Simulation summary

Within DFT-PBEsol, Pb<sub>3</sub>S<sub>2</sub>Se (space group Immm) is found to have a mean atomic volume of 26.6 Å³/atom. As measured, Sn (I41/amd) has a volume of 27.05 Å³/atom (diffraction). BC8 tin was studied in DFT-PBEsol, where its mean atomic volume equals 31.4 Å³/atom. Cd2STe (space group P3m1) was studied in DFT-PBEsol, where its mean atomic volume equals 29.3 Å³/atom. Sc<sub>2</sub>S<sub>2</sub>Se (space group I-4m2) was studied in DFT-r2SCAN, where its mean atomic volume equals 24.3 Å³/atom. InGa<sub>2</sub>Al<sub>2</sub>Sb<sub>5</sub> (space group R3m) was studied in DFT-PBEsol, where its mean atomic volume equals 30.1 Å³/atom. Within PBE+D3(BJ), Al<sub>2</sub>InGaAs<sub>2</sub>Sb<sub>2</sub> (space group Pmm2) is found to have a mean atomic volume of 27.6 Å³/atom. Experiment gives ZrI2 (Pmn21) a volume of 31.73 Å³/atom (diffraction). beta-zirconium diiodide was studied in r2SCAN+rVV10, where its mean atomic volume equals 32.3 Å³/atom. In the lab, MgO (Fm-3m) shows a volume of 9.33 Å³/atom (diffraction). Within DFT-PBE, rock-salt magnesium oxide is found to have a mean atomic volume of 9.6 Å³/atom. D022 titanium trialuminide was studied in EAM (force field) (remark: doubtful: it relaxed to a cell whose proportions differ from the given one's by over 8%), where its mean atomic volume equals 16.7 Å³/atom. When Na2CO3 (C2/m) is measured, the volume is 11.39 Å³/atom (110 K, diffraction). sodium carbonate (space group C2/m) was studied in DFT-PBE, where its mean atomic volume equals 12.0 Å³/atom. As measured, YNbO4 (C2/c) has a volume of 12.36 Å³/atom (diffraction). yttrium niobate (space group P2/c) was studied in SevenNet-0+D3(BJ) (machine-learned potential), where its mean atomic volume equals 12.4 Å³/atom. Experiment gives NaLiV2O6 (C2/c) a volume of 13.27 Å³/atom (diffraction). Within DFT-PBEsol, NaLiV<sub>2</sub>O<sub>6</sub> (space group C2/c) is found to have a mean atomic volume of 13.5 Å³/atom.